Simulation summary

Formula  Symmetry  System  measured  Theory  Result
MgHgS₂  No. 160  -3.6% biaxial strain in the (0001) plane  -  GGA-PBEsol  a-axis lattice constant 3.949 Å; length of lattice vector c 20.46 Å; theoretical density 5.210 g/cm3; mean nearest-neighbour (NN) spacing 2.445 Å; shortest S–neighbor distance in the first coordination shell 2.423 Å; longest S–neighbour distance in the first coordination sphere 2.517 Å
AlN (aluminum nitride)  No. 225  -  a = 4.043 Å (rock salt (B1)); AlN (hexagonal, P63mc): density = 3.26 g/cm³ (theoretical)  GGA-PBEsol  a-axis lattice constant 4.055 Å; theoretical density 4.084 g/cm3; mean nearest-neighbour (NN) spacing 2.027 Å; shortest N–neighbor distance in the first coordination shell 2.027 Å; longest N–neighbour distance in the first coordination sphere 2.027 Å
Li₇Sn₂  No. 65  +1% uniaxial strain along [010]  Li7Sn2 (Cmmm): a = 9.8, b = 13.8, c = 4.75 Å (diffraction, on the paper's own axes); unstrained Li7Sn2 (Ge2Li7 type, Cmmm): density = 2.99 g/cm³  r²SCAN  a-axis lattice constant 9.746 Å; b 13.90 Å; length of lattice vector c 4.701 Å; theoretical density 2.983 g/cm3; mean nearest-neighbour (NN) spacing 2.737 Å; shortest Sn–neighbor distance in the first coordination shell 2.820 Å
Ta₂NbCN₂  No. 156  -  -  GGA-PBEsol  a-axis lattice constant 2.961 Å; length of lattice vector c 8.572 Å; theoretical density 12.63 g/cm3; mean nearest-neighbour (NN) spacing 2.211 Å
MoSTe  No. 164  -  -  PBE+D3(BJ)  a-axis lattice constant 3.319 Å; length of lattice vector c 12.93 Å; theoretical density 6.885 g/cm3; mean nearest-neighbour (NN) spacing 2.515 Å
In₂Al₃As₅  No. 5  -  -  GGA-PBE  a-axis lattice constant 13.17 Å; b 5.905 Å; length of lattice vector c 9.313 Å; theoretical density 4.433 g/cm3; mean nearest-neighbour (NN) spacing 2.518 Å; conventional unit cell angle β 134.9 deg
Ge₃C  No. 115  -2.4% biaxial strain in the (110) plane  -  GGA-PBEsol  a-axis lattice constant 3.612 Å; length of lattice vector c 10.04 Å; theoretical density 5.833 g/cm3; mean nearest-neighbour (NN) spacing 2.169 Å; shortest Ge–neighbor distance in the first coordination shell 2.057 Å; longest Ge–neighbour distance in the first coordination sphere 2.355 Å
SnSb₂Se₂Te₂  No. 160  -  -  rev-vdW-DF2  a-axis lattice constant 4.240 Å; length of lattice vector c 40.18 Å; theoretical density 6.175 g/cm3; mean nearest-neighbour (NN) spacing 2.939 Å
rock salt indium antimonide  No. 225  +0.5% uniaxial strain along [111]  unstrained InSb (zincblende, F-43m): density = 5.7751 g/cm³ (300 K)  GGA-PBEsol  a-axis lattice constant 6.039 Å; theoretical density 7.135 g/cm3; mean nearest-neighbour (NN) spacing 3.019 Å; shortest In–neighbor distance in the first coordination shell 3.019 Å; longest In–neighbour distance in the first coordination sphere 3.019 Å; average strain perpendicular to the loading direction -0.247 %
TaCoB₂  No. 62  -  a = 6.007 Å (quoted experiment, on the paper's own axes)  GGA-PBE  a-axis lattice constant 5.956 Å; b 3.144 Å; length of lattice vector c 8.166 Å
Sr₂H₃I  No. 164  +2% uniaxial strain along [1-100]  unstrained Sr2H3I (P-3m1): a = 4.26, c = 7.749 Å  GGA-PBE  a-axis lattice constant 4.304 Å; length of lattice vector c 7.699 Å; theoretical density 4.162 g/cm3; mean nearest-neighbour (NN) spacing 2.675 Å; shortest Sr–neighbor distance in the first coordination shell 2.467 Å; longest Sr–neighbour distance in the first coordination sphere 2.499 Å
GaB₃SbAs₃  No. 160  -  -  GGA-PBEsol  a-axis lattice constant 7.265 Å; length of lattice vector c 8.855 Å; theoretical density 5.522 g/cm3; mean nearest-neighbour (NN) spacing 2.180 Å
Rb₂CrW₅O₁₈  No. 65  -  -  PBE+U  a-axis lattice constant 7.501 Å; b 12.89 Å; length of lattice vector c 7.711 Å
W₃MoSe₈  No. 25  -1.5% uniaxial strain along [010]  -  PBE+D3(BJ)  a-axis lattice constant 3.284 Å; b 12.58 Å; length of lattice vector c 5.688 Å; theoretical density 9.040 g/cm3; mean nearest-neighbour (NN) spacing 2.532 Å; shortest W–neighbor distance in the first coordination shell 2.528 Å
Mn₂TlIn₃O₈  No. 160  -  -  PBE+U  a-axis lattice constant 6.561 Å; length of lattice vector c 15.76 Å
CdZn₃Te₄  No. 156  -  -  GGA-PBE  a-axis lattice constant 4.432 Å; length of lattice vector c 14.65 Å; theoretical density 5.456 g/cm3; mean nearest-neighbour (NN) spacing 2.699 Å
Ir₂ZnB₂  No. 139  -2.4% biaxial strain in the (001) plane  unstrained Ir2ZnB2 (I4/mmm): a = 2.963, c = 12.621 Å (diffraction)  GGA-PBE  a-axis lattice constant 2.917 Å; length of lattice vector c 13.10 Å; theoretical density 14.05 g/cm3; mean nearest-neighbour (NN) spacing 2.218 Å; shortest Ir–neighbor distance in the first coordination shell 2.147 Å; longest Ir–neighbour distance in the first coordination sphere 2.147 Å
WMoN₂  No. 25  +1.5% uniaxial strain along [100]  -  r²SCAN  a-axis lattice constant 2.903 Å; b 2.858 Å; length of lattice vector c 4.955 Å; theoretical density 12.43 g/cm3; mean nearest-neighbour (NN) spacing 2.173 Å; shortest W–neighbor distance in the first coordination shell 2.151 Å
WMoS₂Se₂  No. 164  -  -  PBE+D3(BJ)  a-axis lattice constant 3.214 Å; length of lattice vector c 24.89 Å; theoretical density 7.484 g/cm3; mean nearest-neighbour (NN) spacing 2.448 Å
Ti₂CN  No. 166  +2.25% biaxial strain in the (0001) plane  -  LDA  a-axis lattice constant 3.047 Å; length of lattice vector c 14.44 Å; theoretical density 5.222 g/cm3; mean nearest-neighbour (NN) spacing 2.131 Å; shortest N–neighbor distance in the first coordination shell 2.133 Å; longest N–neighbour distance in the first coordination sphere 2.133 Å
rock salt potassium chloride  -  at 8 GPa  KCl (face-centered cubic, Fm-3m) at ambient pressure: a = 6.29 Å (powder); KCl (sylvite, Fm-3m) at ambient pressure: density = 1.987 g/cm³ (single crystal, 298 K)  r²SCAN  a-axis lattice constant 5.821 Å; theoretical density 2.510 g/cm3; mean nearest-neighbour (NN) spacing 2.911 Å; shortest Cl–neighbor distance in the first coordination shell 2.911 Å; longest Cl–neighbour distance in the first coordination sphere 2.911 Å; volume strain εV -20.68 %
WMoS₃Te  No. 156  +1.5% biaxial strain in the (0001) plane  -  PBE+D3(BJ)  a-axis lattice constant 3.280 Å; length of lattice vector c 12.36 Å; theoretical density 7.257 g/cm3; mean nearest-neighbour (NN) spacing 2.471 Å; shortest S–neighbor distance in the first coordination shell 2.415 Å; longest S–neighbour distance in the first coordination sphere 2.431 Å
CoNi₃O₄  No. 10  -1.5% uniaxial strain along [100]  -  GGA-PBEsol  a-axis lattice constant 5.003 Å; b 2.888 Å; length of lattice vector c 5.137 Å; theoretical density 7.076 g/cm3; mean nearest-neighbour (NN) spacing 2.060 Å; shortest O–neighbor distance in the first coordination shell 2.056 Å
nisbite (nickel diantimonide)  -  -  a = 5.17, b = 6.31, c = 3.83 Å (on the paper's own axes), density = 8.01 g/cm³ (marcasite, 298 K)  GGA-PBE  a-axis lattice constant 5.221 Å; b 6.369 Å; length of lattice vector c 3.896 Å; theoretical density 7.748 g/cm3; mean nearest-neighbour (NN) spacing 2.557 Å; shortest Ni–neighbor distance in the first coordination shell 2.557 Å